DFT results

Formula & Symmetry & System & Method & Remark & Result & experiment \\
\hline
Ba$_{2}$BiInSe$_{5}$ & Cmc2$_{1}$ & - & DFT (r2SCAN) & - & atomic volume 31.1 Å^3/atom & volume = 30.29 Å³/atom (293 K, diffraction) \\
Ba$_{4}$B$_{11}$O$_{20}$F & Cmc2$_{1}$ & - & r2SCANh & - & atomic volume 12.1 Å^3/atom & volume = 12.04 Å³/atom (296 K, diffraction) \\
tongbaite (Cr$_{3}$C$_{2}$) & - & - & r2SCAN-L & - & atomic volume 8.7 Å^3/atom & volume = 8.98 Å³/atom (diffraction) \\
CrF$_{2}$ & P2$_{1}$/c & - & vdW-DF-cx & - & atomic volume 13.2 Å^3/atom & volume = 12.96 Å³/atom (diffraction) \\
hexagonal CrH & P63/mmc & - & rev-vdW-DF2 & - & atomic volume 6.6 Å^3/atom & - \\
Ba6Al4(B6O13)(B6O14)(BO3)2 & P-1 & - & r2SCANh & - & computed bandgap 6.02 eV & - \\
C15 ZrMo$_{2}$ & Fd$\bar{3}$m & - & DFT (PBEsol) & - & c$_{33}$ 271 GPa; c$_{44}$ 66.2 GPa; c$_{66}$ 66.2 GPa & - \\
CaMg2Bi2 & P-3m1 & - & SCAN & - & enthalpy of formation -0.63 eV/atom & - \\
melilite-type Sr$_{2}$CdGe$_{2}$OS$_{6}$ & - & - & PBE+D3 & - & cell parameter a 9.617 Å; cell length c 6.180 Å & a = 9.573 Å (tetragonal) \\
cattierite (CoS$_{2}$) & - & - & DFT (PBE) & - & B$_{0}$ 118 GPa & bulk modulus = 94 GPa (X-ray diffraction in a diamond anvil cell) \\
rutile MgF2 & P42/mnm & - & MS2 & - & isotropic shear modulus 53.9 GPa; aggregate Young's modulus 138 GPa; Poisson's ratio (polycrystalline average) 0.280; c$_{11}$ 141 GPa; c$_{12}$ 94.2 GPa; c$_{13}$ 66.1 GPa & shear modulus = 54.5 GPa (polycrystal), Young's modulus = 142 GPa (293 K), Poisson's ratio = 0.269, C11 = 137 GPa (tetragonal, single crystal, 298 K), C12 = 90 GPa (298 K, ultrasonic pulse superposition), C13 = 62 GPa (single crystal) \\
NaCl-type NaBr & - & - & HSEsol & - & c$_{33}$ 46.4 GPa; c$_{44}$ 10.1 GPa; c$_{66}$ 10.1 GPa & C44 = 9.7 GPa (rock-salt, single crystal, 293 K) \\
Ba3GeS5 & Pnma & - & vdW-DF3-opt2 & - & cell parameter a 11.930 Å; cell length b 9.551 Å; cell length c 8.565 Å & a = 12.053, b = 9.55, c = 8.598 Å (296 K, diffraction, on the paper's own axes) \\
chalcopyrite CuAlTe$_{2}$ & - & - & r2SCAN0 & - & atomic volume 27.3 Å^3/atom & - \\
β-Ga$_{2}$O$_{3}$ & - & - & B3LYP & - & atomic volume 10.8 Å^3/atom & volume = 10.44 Å³/atom (273 K, diffraction) \\
K2Hg3Sn2S8 & Aea2 & - & B3LYP & - & enthalpy of formation -0.59 eV/atom & - \\
antifluorite K$_{2}$S & - & - & HSE06+D3 & - & computed minimum direct energy gap 3.76 eV & - \\
Zr$_{2}$SnC MAX phase & - & - & optB88-vdW & - & atomic volume 18.1 Å^3/atom & - \\
t-Se & - & - & revPBE+D3 & - & optical permittivity ε$_{opt}$ 27.1 & electronic permittivity = 6.6 (in the basal plane, crystalline, infrared) \\
Mn$_{2}$Mo$_{3}$O$_{8}$ & P6$_{3}$mc & - & DFT (PBE) & - & atomic volume 11.6 Å^3/atom & volume = 11.48 Å³/atom (293 K, diffraction) \\
γ-CuBr & - & r2SCAN-optimized structure & HISS & - & computed bandgap 2.82 eV & band gap = 2.99 eV (zincblende) \\
L12 ZrRh3 & Pm-3m & - & r2SCAN+rVV10 & - & P-wave velocity 6.05 km/s; speed of sound (shear) 3.37 km/s; Debye temperature θ$_{D}$ 450 K & Debye temperature = 436 K (calorimetric) \\
scheelite-type NaIO$_{4}$ & - & - & r2SCAN+D3 & - & enthalpy of formation -0.73 eV/atom & formation enthalpy = -429.3 kJ/mol, or -0.7416 eV/atom (298.15 K) \\
Nb$_{2}$SnC MAX phase & - & - & HSE06+D3 & - & c$_{33}$ 330 GPa; c$_{44}$ 141 GPa; c$_{66}$ 98.0 GPa & - \\
LiGaO$_{2}$ & Pna2$_{1}$ & - & rev-vdW-DF2 & - & c$_{33}$ 157 GPa; c$_{44}$ 48.5 GPa; c$_{66}$ 50.2 GPa & - \\
AsI3 & R-3 & - & r2SCAN+D4 & - & computed bandgap 2.39 eV & band gap = 2.31 eV (90 K, indirect, optical absorption) \\
wurtzite BeO & P6$_{3}$mc & - & DFT (r2SCAN) & - & c$_{33}$ 491 GPa; c$_{44}$ 147 GPa & C33 = 491.6 GPa (single crystal, 300 K), C44 = 153 GPa (bromellite, 298 K) \\
KI & Fm$\bar{3}$m & - & HSE06+D3 & - & zone-center TO phonon frequency 115 cm⁻¹ & zone-centre TO phonon = 103.5 cm⁻¹ (NaCl structure, 298 K, IR reflectivity analysis) \\
BaTe$_{4}$O$_{9}$ & C2/c & - & DFT (PBE) & - & enthalpy of formation -1.34 eV/atom & - \\
Li$_{2}$WO$_{3}$(TeO$_{3}$) & P2$_{1}$/c & r2SCAN-optimized structure & LC-ωPBE & - & computed minimum direct energy gap 10.20 eV & - \\
anglesite (PbSO$_{4}$) & - & - & revPBE+D3 & D3 may have made this false & atomic volume 13.9 Å^3/atom & - \\
chalcopyrite-type ZnSiP$_{2}$ & - & - & AM05 & - & computed bandgap 1.23 eV & band gap = 2.07 eV (chalcopyrite, 298 K, pseudodirect, possibly indirect) \\